When theta-CuAl2 is calculated with r²SCAN+rVV10, the volume is 14.3 Å³/atom. Experiment gives it a volume of 14.96 Å³/atom (diffraction).
When Er2Cu2In (space group P4/mbm, tetragonal) is calculated with r²SCAN, the volume is 20.2 Å³/atom.
We ran r²SCAN+U on MnNb2O6 (space group P42/mnm, tetragonal) and found that its volume is 11.8 Å³/atom. In the lab, MnNb2O6 (Pbcn) shows a volume of 11.73 Å³/atom (diffraction).
We ran r²SCAN on MnGaN2 (space group Pna21, orthorhombic) and found that its volume is 11.5 Å³/atom.